{"compound": "AlPd6La2(0001)", "space_group": "No. 166", "system": "11.6 Å thick", "method": "HSE06", "theoretical band gap [eV]": 0.0}
{"compound": "TiBiSe2", "space_group": "P-6m2", "system": "(11-20) surface, 7.0 Å film", "method": "PBEsol+DMFT", "theoretical band gap [eV]": 0.0}
{"compound": "MgKRbH4(100)", "space_group": "No. 107", "system": "4.1 Å thick", "method": "HSE06", "theoretical band gap [eV]": 3.5}
{"compound": "IrTiGe(11-20)", "space_group": "No. 187", "system": "4.2 Å thick", "method": "v2-sregTM", "theoretical band gap [eV]": 0.0, "measured": "bulk IrTiGe (Pnma): band gap = 0 eV (a metal, no gap)"}
{"compound": "MnFePtNi3", "space_group": "P4mm", "system": "(110) surface, 5.6 Å film", "method": "PBEsol+DMFT", "theoretical band gap [eV]": 0.0}
{"compound": "SnTi2Ca2O8(110)", "space_group": "No. 12", "system": "10.5 Å thick", "method": "HSE12s", "theoretical band gap [eV]": 5.2}
{"compound": "Sn3Co2(0001)", "space_group": "No. 194", "system": "6.3 Å thick", "method": "HSE06", "theoretical band gap [eV]": 0.0}
{"compound": "SnPdNi3Ag", "space_group": "No. 160", "method": "GAM", "theoretical band gap [eV]": 0.0}
{"compound": "AlFe2", "space_group": "No. 139", "method": "r2SCAN", "theoretical band gap [eV]": 0.0}
{"compound": "tetragonal YLiF4(101)", "system": "9.3 Å thick", "method": "HISS", "remark": "doubtful: the cell's symmetry or starting geometry may have kept it from a lower structure", "theoretical band gap [eV]": 9.4, "measured": "bulk YLiF4 (I41/a): optical gap = 10.7 eV (single crystal, reflection spectra)"}
{"compound": "KNaTeBr6", "space_group": "P312", "method": "r2SCAN+rVV10", "theoretical band gap [eV]": 2.7}
{"compound": "Zn3MgO4(100)", "space_group": "No. 63", "system": "7.8 Å thick", "method": "r2SCAN+rVV10", "theoretical band gap [eV]": 0.0, "measured": "Mg0.25Zn0.75O (alloy, wurtzite, P63mc): band gap = 3.8 eV (film, 300 K, optical absorption)"}
{"compound": "GaCa5(110)", "space_group": "No. 123", "system": "7.9 Å thick", "method": "r2SCAN", "theoretical band gap [eV]": 0.0}
{"compound": "Sr2NF", "system": "(001) slab, around 13 angstroms thick, outermost fluorine swapped out for chlorine", "method": "HISS+SOC", "theoretical band gap [eV]": 2.6}
{"compound": "In4PtMg", "space_group": "No. 140", "method": "HSE06", "theoretical band gap [eV]": 0.0}
{"compound": "TiMnCoGe", "space_group": "F-43m", "method": "HSE06", "theoretical band gap [eV]": 1.2}